crystal; symmetry; system; functional; remark; result; observed
4H-SiC; P63mc; -; PBEsol; -; calculated minimum direct energy gap 3.237 eV; SiC (cubic, F-43m): smallest direct gap 6.0 eV (300 K)
CoCu; P-6m2; -; PBE; -; bulk modulus B 167 GPa; -
Nd2O7V2; Fd-3m; -1.5% equibiaxial strain in (001); PBEsol; -; calculated energy band gap 0.0 eV; -
Na3Cu5O4; Cm; -; MACE-MPA-0 (machine-learned potential); without LO-TO splitting; top zone-centre optical mode 629 cm⁻¹; -
O2SnZn; R-3m; -; LDA; -; cell volume per atom 14 Å³ per atom; -
molysite (FeCl3); R-3; -; rVV10; -; magnetization M 0.0 μB per atom; -
O6Pb2TiZr; P4/mmm; in the Ba2ZrTiO6 lattice; PBEsol; -; lowest zone-center optical phonon frequency (negative if imaginary) -285.6 cm⁻¹; -
Be4GaRe; F-43m; -; AM05; -; near-Fermi-level density of states (DOS, window half-width ≈ 0.2 eV) 0.536 states/eV per atom; -
xenotime O4PY; -; +2.25% shear deformation between [100] and [001]; PBEsol; without LO-TO splitting; top zone-centre optical mode 1037 cm⁻¹; unstrained O4PY (I41/amd): highest zone-centre phonon 1056 cm⁻¹ (295 K, micro-Raman)
N8PbSi5; Pm; -; LDA; -; average electron effective mass 0.56 m₀; -
Hg3SeTe2; C222_1; -; HSE06; doubtful: it includes the strain energy of another functional's geometry; relative energy E_rel (reference: I-4m2 ordering) -2.567 meV per atom; -
SSeTe2W2; P3m1; -; rev-vdW-DF2; -; calculated minimum direct energy gap 1.104 eV; -
SnPb3Ge4; P-43m; -; PBE; -; cell volume per atom 33 Å³ per atom; -
AsNbO10Ta2; Pm; -; PET-OMat-S (machine-learned potential); -; lowest zone-center optical phonon frequency (negative if imaginary) -75.59 cm⁻¹; -
Al2GaPAs2; Immm; at 2 GPa; PW91; -; near-Fermi-level density of states (DOS, window half-width ≈ 0.2 eV) 0.384 states/eV per atom; -
anatase-type ZrO2; I41/amd; +3% biaxial strain in the (001) plane, other dimensions held; SCAN; -; calculated energy band gap 4.2 eV; unstrained ZrO2 (phase not stated): band gap 5.8 eV (indirect)
PdPtSTe; Pmm2; -; PBEsol; -; "a 3.695 Å; b 3.705 Å; c-axis length 6.448 Å; crystal density 8.678 g/cm³; average nearest-neighbor distance 2.408 Å"; -
NbO10Ta2V; Pm; -; PBE; -; cell volume per atom 14 Å³ per atom; -
CaCd2Sb2; P-3m1; -; r2SCAN; doubtful: it includes the strain energy of another functional's geometry; E_f -0.6 eV per atom; -
FeLa2O6Ti; Fm-3m; -; PBEsol; -; "near-Fermi-level density of states (DOS, window half-width ≈ 0.2 eV) 0.260 states/eV per atom; spin polarization around the Fermi energy -92.50 %; maximum site-projected spin moment 3.356 μB"; -
O4TaTi; Cmmm; -; PBEsol; -; cell volume per atom 11 Å³ per atom; -
BGa3Sb4; R3m; -; MACE-MPA-0 (machine-learned potential); -; cell volume per atom 27 Å³ per atom; -
SeTl; Fm-3m; -; PBE; doubtful; ΔE relative to I4/mcm 19.46 meV per atom; -
Br2Cd3Cl2F2; Fmmm; +1% strain applied along the [010] axis; PET-OMAD-S+D3(BJ) (machine-learned potential); -; "strain energy Es 0.382 meV per atom; uniaxial stress σ (positive in tension) 0.444 GPa"; -